Calculated properties

## Ag7In2Sn in No. 8
r²SCAN results
volume: 18.9 Å³/atom

## CsOsNO3 in No. 62
r2SCAN+D3(BJ)-ATM results
volume: 20.2 Å³/atom
measured: volume 20.53 Å³/atom (diffraction)

## rutile SnO2 in No. 136
PBEsol results
volume: 12.2 Å³/atom
measured: volume 11.97 Å³/atom (diffraction)

## NiAgCu2 in No. 160
EAM (force field) results
volume: 13.3 Å³/atom